Task: estimate the DFT (r2SCAN) result for O4 Si1 Sn1 (P2, #3) (+3% strain along [100], no Poisson relaxation).
Answer: calculated band-gap energy 2.71 eV

Task: estimate the DFT (PBEsol) result for Na1 Nb2 O5 (Cmmm, #65).
Answer: enthalpy of formation -2.56 eV atom⁻¹

Q: What does DFT (PBE) give for C1 Ge2 Si1 (R3m, #160) (external pressure of 3 GPa) (remark: doubtful)?
A: The relative volume change is -3.603 %.

Task: estimate the BLYP result for wurtzite GaP (P6_3mc, #186).
Answer: bulk elastic modulus 65 GPa
Experiment gives GaP (cubic, F-43m) a bulk modulus of 89 GPa.

Task: estimate the DFT (r2SCAN) result for N6 Nb1 Ti5 (P-3m1, #164).
Answer: volume per atom 9.7 Å³/atom

Q: What does hybrid DFT (HSE06) give for cubic SrTiO3 (Pm-3m, #221) (-4.5% (111) biaxial strain, out-of-plane dimension fixed)?
A: The calculated band-gap energy is 3.41 eV.
Experiment gives unstrained SrTiO3 (Pm-3m) a band gap of 3.1 eV (powder, diffuse reflectance).

Q: What does optB88-vdW give for Cd1 Fe1 O1 S1 (R3m, #160) (uniaxially strained by -1% along [0001])?
A: The calculated band-gap energy is 0.00 eV.

Task: estimate the DFT (PBEsol) result for CoZnOSe (P3m1).
Answer: calculated band-gap energy 0.00 eV

Task: estimate the DFT (PBE) result for Au1 S2 Sb1 (C2/m, #12).
Answer: lattice parameter a 7.014 Å, unit cell dimension b 3.861 Å, cell parameter along the c axis 7.346 Å, density 7.227 g/cm^3, average nearest-neighbor distance ⟨d_NN⟩ 2.629 Å and β (conventional cell) 117.8 deg

Task: estimate the DFT (r2SCAN) result for In3Ga2Al3N8 (P3m1).
Answer: calculated band-gap energy 0.90 eV

Task: estimate the DFT (PBEsol) result for α-Al2O3 (R-3c, #167).
Answer: energy difference ΔE with respect to the Cmc21 phase -135.5 meV per atom

Task: estimate the DFT (PBE) result for Al3 La2 O9 Sc1 (Cmmm, #65).
Answer: average electron effective mass 0.94 m0

Task: estimate the PET-OMat-S (machine-learned potential) result for Fe6 Pb2 Si3 Sn1 (P3m1, #156).
Answer: bulk elastic modulus 109 GPa

Task: estimate the PET-MAD-S 1.6 (machine-learned potential) result for C1 N1 Ta4 (P312, #149) (-0.8% isotropic strain within the (11-20) plane).
Answer: volume per atom 13.4 Å³/atom

Q: What does CHGNet 0.3.0+D3(BJ) (machine-learned potential) give for Cd1 Hg1 S2 (P-4m2, #115) (applied [110]–[001] shear of +2.25%)?
A: The strain energy E_s is 0.585 meV per atom and the shearing stress is 0.319 GPa.

Q: What does RPBE give for Sc2NiFeO6 (R3)?
A: The density of states within about 0.2 eV of the Fermi energy is 0.411 states/eV per atom, the spin polarisation of the electronic states near the Fermi level is 99.82 % and the maximum local spin moment is 3.203 μ_B.